Simulation summary

crystal & symmetry & functional & calculated VBM–CBM gap [eV] & experiment \\
\hline
InTe & P-6m2 & GW (G0W0@PBE) & 0.7 & InTe (I4/mcm): band gap = 0.22 eV (polycrystal, optical absorption) \\